NaCoZr$_2$F$_{11}$ (C2/m) / r²SCAN / lattice constant a: 9.151 Å / lattice constant b: 6.699 Å / lattice constant c: 7.751 Å / β of the conventional cell: 116.3 °; vs lab value: a = 9.037, b = 6.7, c = 7.725 Å (diffraction, on the paper's own axes)
Sb$_2$SeTe$_2$ (Cm) / GGA-PBE / lattice constant a: 21.23 Å / lattice constant b: 4.241 Å / lattice constant c: 7.324 Å / density: 5.857 g/cm³ / mean distance to the nearest neighbour: 2.959 Å / β of the conventional cell: 96.64 °